Calculated properties

Calculations on CoPtPdNi5 in P4/mmm, No. 123 (-1% strain applied along the [110] axis) with PBEsol yield a calculated energy band gap of 0.00 eV.

With PBEsol, we obtain for FeAuSb4 in P2/m, No. 10 (+3% (001) biaxial strain) a mean atomic volume of 23.4 Å3/atom.

With r2SCAN, we obtain for PbMg2Cl6 in P-31m, No. 162 a ΔE_f of -1.88 eV per atom.

Calculations on C20H10I8O4 in P-1 with rVV10 (remark: doubtful) yield a m_h* (harmonic average over directions) of 1.581 m_e.

With PBEsol, we obtain for ScLiAlSn in Pmmm, No. 47 a ΔE_f of -0.49 eV per atom.

Calculations on NbPtS2TeSe in P1, No. 1 (P1 configuration, 80% heteroatomic pairs) with r²SCAN+D3(BJ) yield a lattice constant a of 6.939 Å, a unit-cell edge length b of 7.010 Å, a c-axis lattice parameter of 7.086 Å, a calculated density of 7.087 g/cm³ and an average nearest-neighbor distance ⟨d_NN⟩ of 2.456 Å.

With rev-vdW-DF2, we obtain for β-V2O5 (-1% (001) biaxial strain) (remark: doubtful) a m_h* (harmonic average over directions) of 2.752 m_e.

Calculations on C6H2Br4 in P21/c, No. 14 with DD-RSH-CAM yield a calculated energy band gap of 5.73 eV.

Calculations on Ag2Zn5Al in Pbam, No. 55 with r²SCAN-L yield a mean density of states in a window of roughly ±0.4 eV centred on E_F of 0.315 states/eV per atom.

Calculations on W4Ir2PtAg in Pmm2 (+0.5% biaxial strain in the (001) plane) with r2SCAN yield a mean density of states in a window of roughly ±0.2 eV centred on E_F of 0.498 states/eV per atom, a strain energy of 1.444 meV per atom and a half-trace of the in-plane stress tensor (compression negative) of 3.095 GPa.

Calculations on La2CoN3 in Immm, No. 71 with LDA yield a magnetic moment per atom of 0.31 μ_B/atom.

With rev-vdW-DF2, we obtain for Sn2STe in R-3m a mean atomic volume of 28.2 Å3/atom.

Calculations on Fe7Ni2 in P-31m, No. 162 with r²SCAN+rVV10 yield a magnetic moment per atom of 2.35 μ_B/atom.

Calculations on MgAgScSe3 in Cm, No. 8 with PBEsol yield an isotropic shear modulus μ (Hill approximation) of 8.58 GPa, a VRH-averaged elastic modulus E of 24.38 GPa, a Hill-averaged Poisson ratio of 0.421, a longitudinal wave speed c_L in a polycrystal of 3.822 km/s and a polycrystalline shear wave velocity of 1.409 km/s.

With r2SCAN, we obtain for CaIrIn in Pnma an elastic-constant Debye temperature T_D of 220.7 K.

As measured, Hf2Ge (I4/mcm) has a = 6.596, c = 5.291 Å (polycrystal, X-ray powder diffraction). Calculations on Hf2Ge in I4/mcm, No. 140 with r2SCAN yield a lattice constant a of 6.596 Å, a c-axis lattice parameter of 5.294 Å, a calculated density of 12.39 g/cm³, an average nearest-neighbor distance ⟨d_NN⟩ of 2.764 Å, a distance from hafnium to the closest atom in its first coordination shell of 2.823 Å and a d_max from Hf to its first coordination shell of 3.526 Å.